Calculated properties

crystal, symmetry, system, method, remark, result, experimental value
FeAl₂O₄ (ferrous aluminate), "Fd-3m, No. 227", -, B3LYP, -, isotropic modulus of rigidity 87.9 GPa; orientation-averaged Young's modulus 230 GPa; polycrystalline Poisson's ratio ν 0.307; C11 267 GPa; C12 164 GPa; C13 164 GPa, "shear modulus 84.5 GPa (hercynite, spinel, single crystal, 298 K), Poisson's ratio 0.324 (spinel, 298 K, Hill average from single-crystal constants, ultrasonic pulse), C11 266 GPa (hercynite, spinel, single crystal, 298 K), C12 182.5 GPa (hercynite, spinel, single crystal, 298 K)"
ThOSe, P4/nmm, -, r²SCAN+D4, -, formation energy -3.3 eV/atom, -
CoLuC₂, "Amm2, No. 38", -, AM05, -, average volume per atom 11 Å³ per atom, -
BaGa₄Se₇ (BGSe), "Pc, No. 7", -, HSE06, -, formation energy -1.0 eV/atom, -
η-AuSn4, Ccce, -, r²SCAN, -, cohesive energy 3.27 eV/atom, -
stibnite antimony(III) sulfide, "Pnma, No. 62", -, LAK, without LO-TO splitting, maximum zone-center phonon frequency (no LO-TO splitting) 351 1/cm, -
monazite cerium orthophosphate, -, -, HSE06, -, isotropic modulus of rigidity 53.7 GPa; orientation-averaged Young's modulus 139 GPa; polycrystalline Poisson's ratio ν 0.297; C11 249 GPa; C12 74.0 GPa; C13 73.8 GPa, "shear modulus 58 GPa (polycrystal), Young's modulus 150 GPa (polycrystal)"
α-strontium metasilicate, "C2/c, No. 15", -, LDA, -, unit-cell parameter a 12.141 Å; b 7.029 Å; c-axis lattice parameter 10.741 Å; lattice angle β 111.60 deg, "a = 12.305, b = 7.129, c = 10.861 Å (single crystal, single-crystal diffraction, on the paper's own axes)"
monoclinic cadmium metasilicate, -, -, r²SCAN+D4, -, formation energy -2.4 eV/atom, "formation enthalpy -1189 kJ/mol, or -2.465 eV/atom (monoclinic, 298 K)"
TaTlS₃, "Pnma, No. 62", -, vdW-DF3-opt2, -, formation energy -0.9 eV/atom, -
Cr₅Si₃, "I4/mcm, No. 140", -, optB88-vdW, -, average volume per atom 12 Å³ per atom, volume 12.18 Å³/atom (diffraction)
AgAuTe4, P2/c, -, vdW-DF-cx, without LO-TO splitting, maximum zone-center phonon frequency (no LO-TO splitting) 164 1/cm, "highest zone-centre phonon 158 cm⁻¹ (300 K, polarized Raman)"
CuPbAsS₃, "Pmn2₁, No. 31", -, vdW-DF-cx, -, formation energy -0.3 eV/atom, -
Cs2AgF4, Cmce, -, HSE06+D3, -, unit-cell parameter a 14.102 Å; b 6.451 Å; c-axis lattice parameter 6.451 Å, -
NaBrO₃ (sodium bromate), "P2₁3, No. 198", -, BLYP, -, formation energy -0.5 eV/atom, "formation enthalpy -334.1 kJ/mol (298.15 K, National Bureau of Standards evaluation of thermochemical measurements)"
BaFe12O19, P63/mmc, on the r2SCAN+U structure, "PBEsol+DMFT at 600 K, paramagnetic", -, theoretical bandgap 3.6 eV, -
GdCd₄O₁₀B₃, "Cm, No. 8", -, GGA-PBE, -, formation energy -2.0 eV/atom, -
Cd₄P₂I₃, "Pbca, No. 61", -, LAK, -, unit-cell parameter a 12.978 Å; b 13.235 Å; c-axis lattice parameter 13.061 Å, "a = 12.654, b = 12.89, c = 12.725 Å (diffraction, on the paper's own axes)"
As2O5, P212121, -, r²SCAN+D3, -, theoretical smallest valence-to-conduction band separation at the same k-point 2.65 eV, -
FeAl, Pm-3m, -, BLYP, -, total magnetic moment per atom 0.3 μ_B/atom, -
dwornikite (NiSO₄·H₂O), -, -, PBE0, -, theoretical bandgap 6.4 eV, -
cadmium germanium diphosphide chalcopyrite, -, on the r2SCAN structure, evGW0, -, theoretical smallest valence-to-conduction band separation at the same k-point 1.73 eV, "band gap 1.72 eV (chalcopyrite, 298 K, direct)"
KInTe₂O₆, "Pnma, No. 62", -, BLYP, -, unit-cell parameter a 13.881 Å; b 5.967 Å; c-axis lattice parameter 8.933 Å, "a = 13.304, b = 5.834, c = 8.251 Å (298 K, diffraction, on the paper's own axes)"
zinc gallium oxide spinel, -, -, revPBE+D3, "of the electrons alone, at long wavelengths", refractive index 2.05; birefringence magnitude 0.000, "refractive index 1.936 (spinel, single crystal, at 800 nm, ellipsometry)"
kesterite CZGeSe, -, -, r²SCAN, -, formation energy -0.4 eV/atom, -
perovskite potassium trifluorocuprate(II), "I4/mcm, No. 140", -, PBE0, -, highest zone-centre mode frequency (LO/TO splitting included) 547 1/cm, -
LiGaSe2, Pna21, -, MS2, -, formation energy -1.0 eV/atom, -
Cu2CoSnS4, I-42m, -, r²SCAN+D3, the highest of several in any direction; with PBEsol+U's ε∞, zone-center LO phonon frequency 354 1/cm, -
WNa₃O₄Cl, "P4/nmm, No. 129", -, BEEF-vdW, -, unit-cell parameter a 7.620 Å; c-axis lattice parameter 5.423 Å, "a = 7.518, c = 5.36 Å (293 K, diffraction)"
gamma-dinickel orthosilicate, -, -, r²SCAN+rVV10, -, theoretical smallest valence-to-conduction band separation at the same k-point 2.67 eV, -
GdPt, Pnma, -, revPBE, -, formation energy -1.2 eV/atom, "formation enthalpy -218.6 kJ/mol (powder, direct synthesis calorimetry)"
Rb₄GeP₄Se₁₂, "Pca2₁, No. 29", -, HSE06+D3, -, theoretical bandgap 2.2 eV, Rb4GeP4Se12 (orthorhombic): band gap 2.0 eV